formula  space group  case  functional  remark  result  measured
wurtzite cadmium(II) sulfide  -  -  GW (G0W0@PBE)  -  calculated band gap E_g 2.0 eV  band gap = 2.42 eV (bulk)
Mg5Cd  Amm2  -  HSEsol  -  calculated band gap E_g 0.0 eV  -
Zn2Gd  Fd-3m  +1% uniaxial strain along [110]  PET-OMat-S (machine-learned potential)  -  mean atomic volume 20 Å^3/atom  -
Ba2NiSi3  P-62m  -  PET-OMat-S (machine-learned potential)  -  mean atomic volume 25 Å^3/atom  -
CsICl6  R-3  -1.5% biaxial strain in the (0001) plane  hybrid DFT (HSE06)  -  strain component in the direction normal to (0001) 0.649 %  -
Sc2Se2S  R3m  -  r2SCAN+rVV10  -  hole conductivity effective mass (directional harmonic mean) 0.851 m₀; Hill shear modulus 22.30 GPa; Young's modulus (Voigt–Reuss–Hill average) 56.01 GPa; elastic constant C11 113.1 GPa; elastic constant C12 29.52 GPa  -
NpPt  Cmcm  +1% biaxial strain in the (001) plane  optB88-vdW+SOC  -  average DOS within approximately ±0.2 eV of the Fermi level 2.762 states/eV per atom; highest spin moment of any atom 3.232 Bohr magnetons; magnitude of the largest atomic orbital magnetic moment 3.264 Bohr magnetons  -
IrCo2NiAl4  R-3m  -  DFT-PBEsol  -  mean atomic volume 12 Å^3/atom  -
ordered Cd0.75Mg0.25S  R-3m  -  DFT-PBEsol  -  conduction-band effective mass 0.24 m₀  -
RhSnTe  P21/c  +3% biaxial strain in the (010) plane  hybrid DFT (HSE06)  -  mean atomic volume 23 Å^3/atom  -
cesium iodate  R3m  -2.4% biaxial strain in the (0001) plane, other dimensions held  DFT-PBEsol  -  frequency of the lowest Γ-point optical mode (negative values denote imaginary frequencies) 87.67 cm^-1  -
CTl4Cl6O  R3m  -  DD-PBE0  -  calculated E_g^dir 2.119 eV  -
C32H22CuN8O4S4  P1  -  LDA+U  -  magnetic moment 0.0 μB/atom  -
Mn2GeBr6  P-31m  -  rev-vdW-DF2  -  elastic constant C44 5.91 GPa; highest spin moment of any atom 4.389 Bohr magnetons; E_MCA (positive: easy axis, negative: easy plane) 0.010 meV atom⁻¹; MAE per unit volume (positive for easy-axis anisotropy) 0.056 MJ/m³; atomic orbital magnetic moment (most magnetic element) 0.013 Bohr magnetons; polycrystalline Poisson's ratio ν (Hill average) 0.281  -
MoSe2  P-6m2  at 1 GPa  SOGGA11  -  conduction-band effective mass 0.62 m₀  MoSe2 (1H monolayer, P63/mmc): electron mass = 0.8 m_e (monolayer, temperature dependence of Shubnikov-de Haas oscillation amplitude)
NaCaPbNbO6  F-43m  -  DFT-PBEsol  doubtful  hole conductivity effective mass (directional harmonic mean) 1.483 m₀  -
Ag2Sb2MnTe6  C2/m  -  MACE-MPA-0 (machine-learned potential)  -  Hill shear modulus 12.19 GPa; Young's modulus (Voigt–Reuss–Hill average) 32.57 GPa; polycrystalline Poisson's ratio ν (Hill average) 0.335; longitudinal sound velocity v_l (polycrystalline) 2.742 km/s; shear sound speed (polycrystalline) 1.365 km/s; Θ_D (elastic) 147.6 K  -
YTaO4  P-4m2  on the lattice of BiTaO4  DFT-PBEsol  doubtful  conduction-band effective mass 0.71 m₀  -
Ir3CuAl3  R3m  -1.2% biaxial strain in the (10-10) plane  DFT (r2SCAN)  -  cell length c 43.77 Å; ρ 12.33 g/cm³; mean nearest-neighbor separation 2.566 Å; smallest first-neighbour distance of aluminum 2.525 Å; longest Al bond length in the first coordination shell 2.787 Å; strain component in the direction normal to (10-10) 0.824 %  -
GeSb4STe6  P-3m1  -  r2SCAN+rVV10  -  mean atomic volume 31 Å^3/atom  -
EuGe2-type barium disilicide  -  +0.75% biaxial strain in the (11-20) plane  N12-SX  -  calculated band gap E_g 0.0 eV  unstrained BaSi2 (Pnma): band gap = 1.24 eV (diffuse reflectance)
Ca5MgTe5S  Cm  +0.75% biaxial strain in the (100) plane  hybrid DFT (HSE06)  -  longest Ca bond length in the first coordination shell 3.332 Å; strain component in the direction normal to (100) -0.533 %  -
Ce2CuRuSi2  P-4m2  +0.75% biaxial strain in the (001) plane  DFT (r2SCAN)  -  magnetic moment 0.4 μB/atom  -
Sr2In2Se5  Ima2  -  DFT-PBEsol  -  mean atomic volume 29 Å^3/atom  -